First-principles data

Compound	Symmetry	System	Theory	Remark	Volume [Å³/atom]	expt.
MgNd2Cu2	P4/mbm, No. 127	-2.4% biaxial strain in the (001) plane	MACE-MPA-0 (machine-learned potential)	-	23.1	unstrained MgNd2Cu2 (P4/mbm): volume 23.26 Å³/atom (diffraction)
BaTiO3	Amm2	-	PBEsol+U	doubtful	13.0	volume 12.87 Å³/atom (diffraction)
RbGaO2	Fd-3m, No. 227	+1% biaxial strain in the (001) plane	PBEsol	-	18.3	-
Ge3Si5	Amm2	-0.8% uniaxial strain along [010]	SevenNet-l3i5 (machine-learned potential)	-	21.5	-